Computed values

DFT (LDA) predicts that Sr substituting for Ca in titanite-type CaGe2O5 (C2/c) (1 in 4) has a calculated largest energy gap near the Fermi level of 2.537 eV and a calculated ε(lowest unoccupied) − ε(highest occupied) of 2.537 eV.
DD-RSH-CAM gives lead substituting for tin (PbSn) in Mg₂Sn₂PAs₃ (C2, No. 5) (1 out of 8) a calculated largest energy gap near the Fermi level of 1.304 eV and a calculated ε(lowest unoccupied) − ε(highest occupied) of 1.304 eV.
r2SCANh predicts that TiC₂O₆ (P2₁/c, No. 14) (remark: doubtful: it relaxed to a cell whose proportions differ from the given one's by over 8%) has a calculated largest energy gap near the Fermi level of 3.224 eV and a calculated ε(lowest unoccupied) − ε(highest occupied) of 3.224 eV.
HSEsol predicts that neutral calcium on the iron site (CaFe) in CaFeO₂Cl (C2/m, No. 12) (calculated in a cell of 30 atoms) (remark: not the ground state; doubtful) has a calculated largest energy gap near the Fermi level of 1.388 eV.
HSEsol predicts that tellurium substituting for sulfur (TeS) (site 1 of 3) in a sheet of Pt₂S₃Se (5.56% Te-doped) has a calculated largest energy gap near the Fermi level of 2.280 eV and a calculated ε(lowest unoccupied) − ε(highest occupied) of 2.280 eV.
DFT (LDA) gives iron substituting for lithium (FeLi) (site 1 of 2) in hexagonal lithium peroxide (1 out of 36) (remark: doubtful: the moment doesn't fit the electron count, so bands are partly filled on this k-mesh) a calculated largest energy gap near the Fermi level of 0.716 eV and a calculated ε(lowest unoccupied) − ε(highest occupied) of 0.000 eV. Measurements on undoped LiO (P63/mmc) find an optical gap of 3.0 eV (powder, 295 K, UV/Vis diffuse reflectance).
PBEsol+D3 predicts that a neutral zinc vacancy defect (VZn) (site 1 of 7) in MgZn₇O₈ (magnesium zinc oxide) (Cm, No. 8) (calculated in a cell of 32 atoms) (remark: doubtful: the moment doesn't fit the electron count, so bands are partly filled on this k-mesh) has a calculated largest energy gap near the Fermi level of 1.203 eV and a calculated ε(lowest unoccupied) − ε(highest occupied) of 0.000 eV.
HISS predicts that rubidium substituting for cesium (RbCs) in CsScTl₂Cl₆ (cesium scandium thallium chloride) (R3, No. 146) (1 out of 4) has a calculated largest energy gap near the Fermi level of 5.244 eV and a calculated ε(lowest unoccupied) − ε(highest occupied) of 5.244 eV.
DD-r2SCANH predicts that phosphorus substituting for oxygen (PO) (site 3 of 3) in SiO₂ (silica) (Ama2, No. 40) (1 out of 24) has a calculated largest energy gap near the Fermi level of 5.902 eV, a calculated ε(lowest unoccupied) − ε(highest occupied) of 5.902 eV, a total magnetic moment per cell of 1 μ_B and a maximum site-projected spin moment of 0.452 μ_B. Experiment gives undoped SiO2 (phase not stated) a band gap of 9.0 eV (indirect).
hybrid DFT (HSE06) predicts that a neutral K vacancy (next to 3 As, 3 K and 3 Rb) in RbK5As2 (P3m1) (24-atom cell) has a calculated largest energy gap near the Fermi level of 0.323 eV, a calculated ε(lowest unoccupied) − ε(highest occupied) of 0.000 eV, a total magnetic moment per cell of 1 μ_B and a maximum site-projected spin moment of 0.263 μ_B.
hybrid DFT (HSE06) predicts that a neutral tellurium vacancy defect (VTe) (next to 3 Cd and 3 Pb) in Pb₂CdTe₃ (lead cadmium telluride) (P3̄m1, No. 164) (calculated in a cell of 24 atoms) has a calculated largest energy gap near the Fermi level of 0.625 eV, a calculated ε(lowest unoccupied) − ε(highest occupied) of 0.066 eV, a total magnetic moment per cell of 0.000 μ_B and a maximum site-projected spin moment of 0.000 μ_B.
r2SCAN0 gives In₂Al₂N₃P (Pm, No. 6) (at a (001) biaxial strain of -2.4%, indices referred to the ordered structure's axes) (remark: doubtful: the k-points may have missed a band edge, or a crossing of bands) a calculated largest energy gap near the Fermi level of 0.713 eV and a calculated ε(lowest unoccupied) − ε(highest occupied) of 0.713 eV.